Simulation summary

Calculations on Br2 Cl4 Cs2 Mn1 (I4/mmm) with RS-DDH yield a net spin moment of 0.33 μB/atom. With r²SCAN, we obtain for C3 Cr1 Si1 Ti1 (P3m1) a net spin moment of 0.33 μB/atom. With r²SCAN, we obtain for D019 Mn₃Ge (-1.5% uniaxial deformation along [0001]) a net spin moment of 2.58 μB/atom. As measured, unstrained Mn3Ge (D0_22, I4/mmm) has a saturation moment per atom of 0.23 μB (298 K, composition Mn3.4Ge). Calculations on Cl6 Ni1 Pt1 (R3̄) with HSE06 yield a net spin moment of 0.25 μB/atom. With v2-sregTM, we obtain for Au8 Mn1 Sc2 Ti1 (I4/mmm) a net spin moment of 0.37 μB/atom. Calculations on L21 MnCo₂Al with LDA yield a net spin moment of 1.01 μB/atom. Experiment gives it a saturation moment per atom of 1 μB. With HISS, we obtain for chromium ditelluride (CrTe₂) (Pa3̄) a net spin moment of 1.33 μB/atom. In the lab, CrTe2 (P-3m1) shows a saturation moment per atom of 0.7 μB (magnetisation). With HISS, we obtain for MnMgC2O6 (R-3) a net spin moment of 0.50 μB/atom. With LDA, we obtain for Cd1 F6 In1 Mo1 (P312) (remark: doubtful: it relaxed to a cell whose proportions differ from the given one's by over 8%) a net spin moment of 0.33 μB/atom. Calculations on MoFe8 (I4/mmm) (on the lattice of MoCr8) with GGA-PBEsol (remark: doubtful) yield a net spin moment of 1.85 μB/atom. Calculations on Al1 Cu2 Ni1 (F4̄3m) (at the lattice parameters of PtCu₂Al) with GGA-PBEsol yield a net spin moment of 0.00 μB/atom. With r²SCAN, we obtain for Ba1 Cl6 Ir1 (R3̄m) a net spin moment of 0.12 μB/atom. With GGA-PBEsol, we obtain for YVCu2Te4 (P2/m) a net spin moment of 0.27 μB/atom. Calculations on Ba2 Ni1 O6 Te1 (Fm3̄m) with GGA-PBEsol (remark: not the ground state) yield a net spin moment of 0.20 μB/atom. With r²SCAN, we obtain for Fe5 Sn1 (Cmmm) a net spin moment of 2.23 μB/atom. With GGA-PBEsol, we obtain for Al4 Co5 Ge1 (P4/mmm) (+1% axial strain along [001] at fixed cross-section) a net spin moment of 0.12 μB/atom.